Calculated properties

At the r2SCAN level, ScAu2 intermetallic (P6/mmm, no. 191) (at 3 GPa) (remark: without LO-TO splitting) shows a top optical phonon of 167 cm-1.
At the PET-MAD-S 1.6 (machine-learned potential) level, Al3GaO6 (Cm) (-1.5% biaxial strain in the (010) plane) (remark: without LO-TO splitting) shows a top optical phonon of 843 cm-1.
At the LDA level, Tl2TeCl6 (Fm-3m, no. 225) (-1% uniaxial strain along [001]) (remark: without LO-TO splitting) shows a top optical phonon of 311 cm-1.
According to r2SCAN, ordered Zn0.5Cd0.5Te (P-4m2, no. 115) (+2.4% biaxial strain in the (001) plane) (remark: without LO-TO splitting) has a top optical phonon of 161 cm-1.
At the PET-OMat-S (machine-learned potential) level, MnFe2Co9 intermetallic (P4/mmm, no. 123) (remark: without LO-TO splitting) shows a top optical phonon of 280 cm-1.
At the PBE level, corderoite (Hg3S2Cl2) (I213) (at 4 GPa) (remark: without LO-TO splitting) shows a top optical phonon of 308 cm-1.
According to PBEsol, C15 HfW2 (Fd-3m, no. 227) (remark: without LO-TO splitting) has a top optical phonon of 274 cm-1.
According to PBE, RhCoAl2 (P4/mmm) (remark: without LO-TO splitting) has a top optical phonon of 410 cm-1.
According to PET-MAD-S 1.6 (machine-learned potential), Sb4GaN5 (R3m, no. 160) (remark: doubtful: it relaxed to a cell whose proportions differ from the given one's by over 8%; without LO-TO splitting) has a top optical phonon of 660 cm-1.
At the PET-OMat-S (machine-learned potential) level, WSeO6 (P6/mmm, no. 191) (remark: without LO-TO splitting) shows a top optical phonon of 1029 cm-1.
According to PBEsol, B6P (R-3m) (+2% biaxial strain in the (10-10) plane) (remark: without LO-TO splitting) has a top optical phonon of 1021 cm-1.
According to r2SCAN, Li2HCl (R-3m, no. 166) (+3% uniaxial strain along [1-100]) (remark: without LO-TO splitting) has a top optical phonon of 771 cm-1.
When unstrained CuInSe2 (I-42d) is measured, the highest zone-centre phonon is 212 cm⁻¹ (unpolarised far-infrared reflectivity). At the optB88-vdW level, CuAu-type copper indium selenide (+3% uniaxial strain along [001]) (remark: without LO-TO splitting) shows a top optical phonon of 202 cm-1.
In experiments on unstrained SnO2 (rutile, P42/mnm), the highest zone-centre phonon is 779.5 cm⁻¹ (powder, 80 K, Raman spectroscopy). At the MACE-MPA-0 (machine-learned potential) level, rutile stannic oxide (P4_2/mnm, no. 136) (-0.8% biaxial strain in the (001) plane) (remark: without LO-TO splitting) shows a top optical phonon of 720 cm-1.
According to LDA, rhombohedral perovskite lanthanum aluminum oxide (+3% biaxial strain in the (11-20) plane) (remark: without LO-TO splitting) has a top optical phonon of 727 cm-1.
As measured, ZnS (F-43m) has a highest zone-centre phonon of 276.9 cm⁻¹ (inelastic neutron scattering at room temperature). According to PBEsol, zinc-blende ZnS (remark: without LO-TO splitting) has a top optical phonon of 280 cm-1.